First-principles data

CsRbGeF6(110) surface (F-43m), 12.7 Å thick film by GGA-PBE => nearest-neighbor distance averaged over all atoms 2.104 angstrom, extent of the slab's atomic coordinates along the surface normal 11.78 angstrom, min. internuclear distance 1.819 angstrom
CaAgAs (P63/mmc), (11-20) surface, 6.6 Å film by PBE+D3(BJ) => electron affinity (EA) 4.06 eV
CuPt-ordered GaP0.5As0.5(11-20) surface, 6.0 Å thick film by GGA-PBE => E_vac − E_VBM 5.19 eV
BaSrAl8 (C2/m) by PBE+D3(BJ) (remark: doubtful: it includes the strain energy of another functional's geometry) => formation energy from the elements -0.21 eV atom⁻¹
ordered In0.75Ga0.25Se0.625S0.375, 2D sheet by MACE-MPA-0 (machine-learned potential) => mixing enthalpy ΔH_mix with respect to In8Se5S3 and Ga8Se5S3 in the same 2D structure 10.01 meV per atom
ordered In0.5Ga0.5S (P6_3mc) by PBE+D3(BJ) => volume 23.8 Å3/atom
ZrSiC2 (P63mc), (10-10) surface, 11.5 Å film by MACE-MPA-0 (machine-learned potential) => surface energy 0.45 J/m2
ZrN (P6_3/mmc), hafnium on the zirconium site, with 25% hafnium by r²SCAN => DOS within ~0.4 eV of E_F 0.271 states/eV per atom
InGa2Al3P6 (P31m) by HSE06@PBE => calculated max. energy gap near E_F 2.456 eV, calculated energy gap between occupied and unoccupied states 2.456 eV
GaAlP2 (P3m1), (11-20) surface, 5.8 Å film by PBE+D3(BJ) => electron affinity (EA) 4.56 eV
Bi2Sb2SeTe5 (Pm), sheet, 3 layers by PBE+D3(BJ) (remark: doubtful) => E_vac − E_VBM 4.89 eV
In6Al (C2/m) by GGA-PBE => volume 26.1 Å3/atom
ordered Mg0.75Zn0.25O(110) surface (P4/mmm), 8.5 Å thick film by r²SCAN => calculated E_g (direct) 3.461 eV
Ge2Si3C3Sn2 (R3m), (11-20) surface, 7.3 Å film by GGA-PBE => electron affinity (EA) 4.30 eV
ZnGeN2(11-20) surface (R3m), 6.4 Å thick film by GGA-PBE => electron affinity (EA) 4.89 eV
Li2CoTiO4 (C2/m) by GGA-PBE (remark: doubtful) => net spin moment 0.38 μB per atom
TiOBr (Pmmn), 2D sheet, 2-layer by vdW-DF-C09 => DOS within ~0.2 eV of E_F 0.511 states/eV per atom
ordered MoS1.5Se0.5 (Imm2), tungsten on the molybdenum site (next to 2 S and 4 Se), substituted fraction x = 1/8 by r²SCAN+D3(BJ) => calculated max. energy gap near E_F 0.824 eV, calculated energy gap between occupied and unoccupied states 0.824 eV [experiment: MoS1.5Se0.5 (alloy, P63/mmc): optical gap = 1.79 eV (1 layer, photoluminescence)]
3R-MoS2 (R3m), 2D sheet, 3-layer by optB86b-vdW (remark: doubtful) => electron affinity (EA) 4.52 eV [experiment: MoS2 (P63/mmc): electron affinity = 4 eV]
ordered Mg0.5Zn0.5O(11-20) surface (R3m), 9.8 Å thick film by HSE06@PBE => electron affinity (EA) 3.47 eV
OsSb2 (Pnnm) by r²SCAN => volume 21.7 Å3/atom [experiment: volume = 21.26 Å³/atom (diffraction)]
Li3Zn (Fm-3m), Sn substituting for Zn, 1 in 8 by MACE-MPA-0 (machine-learned potential) => ΔE_sub -1.23 eV
ordered LiTa0.5Nb0.5O3 (I4mm) by SevenNet-0 (machine-learned potential) => formation energy from the elements -2.56 eV atom⁻¹
Al3PN2 (Cmc2_1) by HSE => calculated E_g (direct) 3.566 eV